First-principles data

Crystal  Space group  Case  Functional  Remark  Result  measured
IrCuAl2  Cmme  -  r2SCAN meta-GGA  -  rms displacement at 298 K (Al, a) 0.067 Å; rms displacement at 298 K (Al, b) 0.067 Å; rms displacement at 298 K (Al, c) 0.072 Å  -
orthorhombic BaPdS$_2$  Cmcm  -  r2SCAN+rVV10 and r2SCAN  -  strongest infrared line 273 cm-1; strongest infrared line's intensity 223 km/mol; total infrared intensity 872 km/mol; highest polar longitudinal frequency 334 cm-1  -
tetragonal SrGeO$_4$H$_2$  I-42d  -  r2SCAN meta-GGA  -  refractive indices for light polarised (across c) 1.726; refractive indices for light polarised (along c) 1.685  -
La4Ga2O9  P21/c  holes  r2SCAN + SOC  The holes are so heavy that they may hop rather than move in bands, which the calculation assumes  Seebeck coefficient at 600 K (doping 1e+18 per cm³) 823 μV/K; Seebeck coefficient at 600 K (doping 1e+19 per cm³) 625 μV/K; Seebeck coefficient at 600 K (doping 1e+20 per cm³) 426 μV/K; Seebeck coefficient at 600 K (doping 1e+21 per cm³) 228 μV/K  -
orthorhombic TiSe  Pnma  -  r2SCAN meta-GGA  -  percent change of axes for 1 percent of volume (a) 0.25; percent change of axes for 1 percent of volume (b) 0.38; percent change of axes for 1 percent of volume (c) 0.37  -
rhombohedral Ag$_3$VSe$_3$S  R3m  -  r2SCAN+rVV10 and r2SCAN  signs depend on the cell's orientation  piezoelectric stress coefficient (e15) 0.05 C/m²; piezoelectric stress coefficient (e22) 0.08 C/m²; piezoelectric stress coefficient (e31) 0.07 C/m²; piezoelectric stress coefficient (e33) -0.10 C/m²  -
rhombohedral WTe$_2$  R3m  -  r2SCAN meta-GGA  -  refractive indices for light polarised (across c) 4.192; refractive indices for light polarised (along c) 2.805  -
monoclinic Cu$_2$SO$_4$  C2/c  T = 300 K  r2SCAN meta-GGA  -  frequency below which heat is carried in 100 nm grains (50%) 52 cm-1; frequency below which heat is carried in 100 nm grains (90%) 270 cm-1  -
tetragonal CuGaGeS$_4$  I-4  free holes  r2SCAN + SOC  -  Seebeck coefficient at 600 K (doping 1e+18 per cm³) 798 μV/K; Seebeck coefficient at 600 K (doping 1e+19 per cm³) 599 μV/K; Seebeck coefficient at 600 K (doping 1e+20 per cm³) 402 μV/K; Seebeck coefficient at 600 K (doping 1e+21 per cm³) 209 μV/K  -
Al2TiBr8  Pnnm  -  r2SCAN+U+rVV10  -  rms displacement at 298 K (Al, a) 0.127 Å; rms displacement at 298 K (Al, b) 0.149 Å; rms displacement at 298 K (Al, c) 0.174 Å; rms displacement at 298 K (Ti, a) 0.124 Å; rms displacement at 298 K (Ti, b) 0.145 Å; rms displacement at 298 K (Ti, c) 0.173 Å  -
LaVO3  P21/c  -  r2SCAN+U  -  mean linear thermal expansion at 300 K 9.3 ppm/K; mean Gruneisen parameter at 300 K 1.75; thermal pressure at 300 K 4.8 MPa/K; zero point swelling 0.69 % of volume; volume at 300 K 12.29 Å³/atom; density at 300 K 6.43 g/cm³  volume 12.08 Å³/atom (diffraction)
cubic ordered Ba$_{0.25}$Sr$_{0.75}$F$_2$  Pm-3m  T = 300 K  r2SCAN meta-GGA  -  frequency below which heat is carried in 100 nm grains (50%) 75 cm-1; frequency below which heat is carried in 100 nm grains (90%) 210 cm-1  -
kesterite ZnAg₂GeS₄  -  -  r2SCAN + SOC  -  undoped conductivity over relaxation time (a, 900 K) 0.0012 ×10¹⁸ per Ω m s; undoped conductivity over relaxation time (c, 900 K) 0.0012 ×10¹⁸ per Ω m s  -
tetragonal ordered In$_{0.5}$Al$_{0.5}$N  I-42d  CB electrons  HSE06 + SOC  -  Seebeck coefficient at 900 K (doping 1e+18 per cm³) -446 μV/K; Seebeck coefficient at 900 K (doping 1e+19 per cm³) -253 μV/K; Seebeck coefficient at 900 K (doping 1e+20 per cm³) -96 μV/K  -
monoclinic Na$_4$ScSbO$_6$  C2  T = 600 K  r2SCAN meta-GGA  -  cubic forces at classical thermal displacements percent of harmonic 23; four phonon percent of heat carrying phonons scattering 22; tunnelling percent of conductivity 21  -
MoCr2Si6  C222  -  r2SCAN meta-GGA  -  isochoric specific heat at 298 K 0.500 J/(g K)  -